DFT results

With RS-DDH, we obtain for BeZn3S2Se2 [Amm2] a theoretical energy gap of 3.4 eV.
With PET-OMat-S (machine-learned potential), we obtain for Al$_3$GaN$_3$As [Pm, No. 6] (uniaxial strain ε = -0.8% along [100]) a strain energy per atom of 0.594 meV atom⁻¹ and a longitudinal stress in uniaxial tension (+) or compression (−) of -1.742 GPa.
With r²SCAN, we obtain for the sodium lanthanum ruthenium oxide NaLa$_2$RuO$_6$ [C2/m, No. 12] (remark: not the ground state) a V/N of 13 Å³ per atom. As measured, NaLa2RuO6 (P21/c) has a volume of 13.24 Å³/atom (diffraction).
Calculations on ordered ZnS$_{0.25}$Se$_{0.5}$Te$_{0.25}$ [R3m, No. 160] with PET-OMat-S (machine-learned potential) (remark: without LO-TO splitting) yield a highest-frequency Γ mode without LO–TO splitting of 295 cm-1.
With r²SCAN, we obtain for Bi$_3$O$_4$Br [P4/mmm, No. 123] a low-frequency dielectric constant of 38.
Calculations on the lutetium tantalum selenide LuTaSe$_4$ [P2/c, No. 13] (uniaxially strained by -3% along [010], zero transverse strain) with DD-RSH-CAM yield a theoretical energy gap of 1.1 eV.
Calculations on Bi$_3$Ba$_4$SbO$_{10}$ [P1, No. 1] with HSE06 yield a longitudinal wave speed c$_L$ in a polycrystal of 3.188 km/s, a polycrystalline transverse sound velocity of 1.798 km/s and a Debye temperature derived from elastic moduli of 223.4 K.
Calculations on Zr4PdAg [Cmmm] with EAM (force field) (remark: doubtful: it relaxed to a cell whose proportions differ from the given one's by over 8%) yield a minimum optical phonon frequency ω$_{min}$ at the Γ point (imaginary modes negative) of 43.29 cm-1.